Calculated properties

Crystal  Space group  Method  Result  measured
BiSbS3  Pnma, orthorhombic  HSE06  calculated E_g^dir 1.78 eV  -
In2MoO6  P42/mnm  HSE06  calculated E_g^dir 2.40 eV; calculated electronic band gap E_g with SOC included 2.40 eV; mass density 6.37 g/cm3  -
In2GeSe  I-42d, tetragonal  HSE06+D3  calculated E_g^dir 0.61 eV; mass density 5.56 g/cm3; energy above the lowest-energy combination of other phases 55 meV/atom  -
AgMg2InSe4  Cm  HSE06  calculated E_g^dir 1.13 eV  -
Mg3ZnO4  Cm, monoclinic  HSE06  calculated E_g^dir 4.32 eV  -
MnV2O5  Cmcm, orthorhombic  HSE06  calculated E_g^dir 3.52 eV  -
Ag2S3  Fdd2  HSE06  calculated E_g^dir 1.76 eV  -
LiNiMnO4  Imma, orthorhombic  HSE06  calculated E_g^dir 2.41 eV  -
AgAlSeS  Cc, monoclinic  HSE06+D3  calculated E_g^dir 2.81 eV; mass density 4.64 g/cm3; energy above the lowest-energy combination of other phases 7 meV/atom  -
V2O5  Pnma, orthorhombic  HSE06+D3  calculated E_g^dir 3.87 eV; mass density 3.46 g/cm3; energy above the lowest-energy combination of other phases 16 meV/atom  V2O5 (Pmmn): smallest direct gap 2.3 eV (powder, diffuse reflectance); V2O5 (α, Pmmn): density 3.4 g/cm³
Mn3TeO6  R-3, rhombohedral  HSE06  calculated E_g^dir 2.51 eV  -
CePa2O7  R-3m  HSE06  calculated E_g^dir 3.02 eV  -